Q: What does hybrid DFT (HSE06) give for CdZn2Se2Te (space group P3m1)?
A: The me* is 0.12 mₑ.

Task: estimate the DFT (r2SCAN) result for strontium chromium iron oxide (Sr4CrFeO6) (space group C2/m) (uniaxially strained by +0.8% along [001]).
Answer: V/N 15.0 Å3/atom

Task: estimate the TM result for CsIBr6 (space group C2/m) (remark: doubtful).
Answer: hole conductivity effective mass (directional harmonic mean) 0.510 mₑ

Task: estimate the SCAN+rVV10 result for ruthenium iron phosphide (RuFeP2) (space group P21/m).
Answer: net magnetic moment μ 0.12 μB/atom

Q: What does DFT-PBEsol give for Ag2AuSn4 intermetallic (space group C2/m)?
A: The D_calc is 8.966 g/cm3, the mean nearest-neighbour distance is 2.802 angstrom, the a-axis length is 7.748 angstrom, the unit-cell edge length b is 4.474 angstrom, the c-axis lattice parameter is 9.838 angstrom and the interaxial angle β in the conventional cell is 105.4 degrees.

Task: estimate the DFT-PBEsol result for Co3Cu7 intermetallic (space group Cm).
Answer: net magnetic moment μ 0.46 μB/atom

Q: What does hybrid DFT (HSE06) give for Li2In2SiS6 (space group Cc)?
A: The a-axis length is 12.18 angstrom, the unit-cell edge length b is 7.101 angstrom, the c-axis lattice parameter is 12.16 angstrom, the D_calc is 3.117 g/cm3, the mean nearest-neighbour distance is 2.316 angstrom and the interaxial angle β in the conventional cell is 110.0 degrees.
When it is measured, a = 12.074, b = 7.022, c = 12.08 Å (single crystal, 296 K, single-crystal diffraction, on the paper's own axes) and the density is 3.203 g/cm³ (monoclinic, calculated from X-ray cell).

Q: What does rev-vdW-DF2+SOC give for Mn6N (space group P-31m)?
A: The DOS within ~0.2 eV of EF is 1.082 states/eV per atom.

Q: What does DFT (r2SCAN) give for LaCu2O4 (space group I41/a)?
A: The V/N is 12.0 Å3/atom.

Task: estimate the TASK result for stannite-type CuMn2InSe4 (space group I-42m).
Answer: calculated lowest direct bandgap 1.666 eV

Task: estimate the DFT (r2SCAN) result for MoRhNiAg intermetallic (space group P4mm) (remark: doubtful: it includes the strain energy of another functional's geometry).
Answer: ΔHf 0.26 eV per atom

Q: What does PET-MAD-S 1.6 (machine-learned potential) give for Zr3TiC2Ge2 (space group P3m1)?
A: The compression modulus is 149 GPa.

Q: What does rSCAN give for nickel zinc nitride (Ni6Zn2N) (space group P4/mmm) (remark: doubtful: it includes the strain energy of another functional's geometry)?
A: The ΔHf is -0.16 eV per atom.

Q: What does evGW0@r2SCAN give for BaTa2Se2S4 (space group Cm) (at 1 GPa)?
A: The calculated bandgap energy is 2.04 eV.

Task: estimate the SevenNet-l3i5 (machine-learned potential) result for Ba3Tb2O5Cl2 (space group I4/mmm) (+2.4% biaxial strain in the (110) plane).
Answer: strain energy per atom 8.644 meV atom⁻¹ and direction-averaged in-plane stress σip (positive for tension) 2.562 GPa

Task: estimate the DFT (r2SCAN) result for YAgCuGa intermetallic (space group F-43m).
Answer: softest optical mode frequency at q = 0 (negative if unstable) 92.31 cm^-1